Calculated properties

We ran vdW-DF-cx on CsBiGeS4 (space group P21/c) and found that its formation enthalpy is -0.72 eV atom⁻¹.
We ran rVV10 on half-Heusler TiCoSn and found that its m_spin(Ti) is 0.24 Bohr magnetons and its m_spin(Co) is 0.34 Bohr magnetons.
When RbOs2O6 (space group Fd-3m) is calculated with r2SCAN0, the m_spin(Os) is 1.07 Bohr magnetons.
We ran HSE06+D3 on NaCl-type barium selenide (remark: of the electrons alone, at long wavelengths) and found that its refractive index n is 2.19 and its Δn is 0.000. Experiment gives it a refractive index of 2.268 (B1, at 589 nm).
We ran BEEF-vdW on rock-salt strontium selenide (space group Fm-3m) and found that its TO phonon wavenumber at the Brillouin zone centre is 124 cm^-1. Experimentally, SrSe (Fm-3m) has a zone-centre TO phonon of 141 cm⁻¹.
We ran r²SCAN on Nb4AlC3 (space group P63/mmc) and found that its shear modulus of a randomly oriented polycrystal is 154 GPa, its effective isotropic Young modulus Y is 376 GPa, its aggregate Poisson's ratio is 0.223, its elastic constant C11 is 442 GPa, its elastic constant C12 is 129 GPa and its elastic constant C13 is 135 GPa. In the lab, it shows a shear modulus of 127 GPa (413 MAX phase), a Young's modulus of 306 GPa and a Poisson's ratio of 0.2 (413 MAX phase).
When chalcopyrite CdGeAs2 (space group I-42d) is calculated with r2SCAN+D3, the unit cell dimension a is 5.951 Å and the unit-cell edge length c is 11.228 Å. Measurements on CdGeAs2 (I-42d) find a = 5.945, c = 11.215 Å (tetragonal chalcopyrite, high-resolution XRD).
We ran r2SCAN0 on LiYF4 (space group I41/a) and found that its calculated electronic band gap is 11.67 eV. Experiment gives it a band gap of 10.0 eV (scheelite).